| compound | space group | case | theory | remark | formation energy [eV/atom] | measured |
|---|---|---|---|---|---|---|
| HfTi3Si2Ge2 | Pm | - | GGA-PBE | - | -0.66 | - |
| In₅P₃As₂ | R3m | - | PET-OMat-S (machine-learned potential) | - | -0.23 | - |
| rock-salt NbC | - | - | r²SCAN | doubtful: it includes the strain energy of another functional's geometry | -0.70 | formation enthalpy = -138.9 kJ/mol, or -0.7198 eV/atom (298 K) |
| NbS₂ | P6₃/mmc | freestanding sheet, 1L nanosheet | DFT-LDA | doubtful: it includes the strain energy of another functional's geometry | -1.18 | - |
| Pd₂Cd₃HgAl₂ | Pm | - | MACE-MPA-0 (machine-learned potential) | - | -0.24 | - |
| ScInN₂ | C2/m | - | PET-OMat-S (machine-learned potential) | - | -0.82 | - |
| tetragonal BaO₂ | - | - | r²SCAN | - | -2.14 | formation enthalpy = -634.3 kJ/mol, or -2.191 eV/atom (single crystal, 298 K) |
| HfW₂TiO₈ | P2/m | - | GGA-PBEsol | - | -2.57 | - |
| Ni₄GeSi₃ | R3 | - | MS2 | doubtful: it includes the strain energy of another functional's geometry | -0.26 | - |
| La3YAl4O12 | Im-3m | - | GGA-PBEsol | - | -3.38 | - |
| FePt | R-3m | - | PET-OMat-S (machine-learned potential) | - | -0.13 | FePt (P4/mmm): formation enthalpy = -46 kJ/mol, or -0.2384 eV/atom (high-temperature direct synthesis calorimetry) |
| In₃Ga₃AsP₄Sb | Pm | - | DFT-LDA | doubtful: it includes the strain energy of another functional's geometry | -0.20 | - |
| Hf₂TiSnS₄Se₄ | Cm | - | DFT-LDA | doubtful: it includes the strain energy of another functional's geometry | -1.13 | - |
| Nb2TaCN2 | I4mm | - | r²SCAN | - | -1.00 | - |
| Hf₄Ti₄C₅ | C2/m | - | revTPSS | doubtful: it includes the strain energy of another functional's geometry | -0.86 | - |
| YSc3AlN5 | Cm | - | SevenNet-0 (machine-learned potential) | - | -1.68 | - |
| Ni₂GaBi | Pmn2₁ | - | AM05 | doubtful: it includes the strain energy of another functional's geometry | -0.14 | - |
| Mo₂Se₂STe | - | freestanding sheet | DFT-LDA | - | -0.66 | - |
| Sc₂TaNbO₈ | P2 | - | r²SCAN | doubtful: it includes the strain energy of another functional's geometry | -3.46 | - |
| Hf2SSe2Te | Pm | sheet, 1 layer | MACE-MPA-0 (machine-learned potential) | doubtful: it includes the strain energy of another functional's geometry | -1.28 | - |
| CaF2-type CoSi₂ | - | - | GGA-PBEsol | doubtful: it includes the strain energy of another functional's geometry | -0.58 | formation enthalpy = -24.6 kcal/mol (298 K) |
| In₃Al₂N₂As₃ | Cm | - | GGA-PBE | - | -0.22 | - |
| tetragonal SiS2 | I-42d | - | MS2 | doubtful: it includes the strain energy of another functional's geometry | -0.69 | SiS2 (Ibam): formation enthalpy = -250 kJ/mol (298 K, thermochemical tables) |
| Cd₅S₄Te | I-4m2 | - | PET-OMat-S (machine-learned potential) | - | -0.59 | - |